Stillinger-Weber (force field) gives 4H-zinc sulphide (space group P6₃mc) (under biaxial strain of -0.8% in the (0001) plane) an average volume per atom of 19.6 Å³/atom. Experiment gives unstrained ZnS (4-layer polytype, P63mc) a volume of 19.81 Å³/atom (diffraction).